DFT results

ScHf2N3 (space group P-3m1), (10-12) surface; DFT-r2SCAN; surface energy 1.64 J/m2
NbW5 (space group Cmmm), (131) surface; r²SCAN+rVV10; work function 4.83 eV
GeSb3Te6 (space group P21/m); r²SCAN+rVV10; formation energy -0.05 eV/atom
YZr5O12 (space group P1); DFT-r2SCAN; density 5.77 g/cm³; energy above competing phases 87 meV/atom; cohesive energy 7.29 eV/atom
La3AlBr3 (space group Pm-3m); DFT-r2SCAN; shear modulus 25 GPa; Young's modulus 62 GPa
orthorhombic lanthanum vanadite; r²SCAN+U; volume 12.1 Å³/atom; vs measured: volume = 12.11 Å³/atom (diffraction)
ZrCu7Al5 (space group Imm2); DFT-r2SCAN; density 6.33 g/cm³; energy above competing phases 9 meV/atom; cohesive energy 4.24 eV/atom; states at Fermi level 0.26 per eV per atom
RbKSbF5 (space group Cmcm); HSE06, on the structure from HSEsol, of the electrons alone, at long wavelengths; refractive index in HSE06 1.492; birefringence in HSE06 0.052
SrIn12O19 (space group P63/mmc); r²SCAN+rVV10; net magnetic moment 0.00 μB/atom
Y2FeCrO6 (space group P21/c), temperature: 300; Boltzmann equation in r²SCAN; mean width of the phonons, as a share of their frequency, in r2SCAN at 300 K 2.0 %; share of the lattice thermal conductivity that is tunnelling between modes in r2SCAN at 300 K 8.19 %
ScAl3N4 (space group Amm2); at 0 K, r²SCAN; largest clamped Pockels coefficient r 1.98 pm/V; clamped n³r over the permittivity along the field in the best direction 2.28 pm/V; largest clamped n³r 21.8 pm/V
Ti2As3Se (space group P4mm); DFT-r2SCAN; root-mean-square Fermi velocity 5.79 10⁵ m/s; plasma frequency along a 4.66 eV; plasma frequency along b 4.66 eV; plasma frequency along c 1.21 eV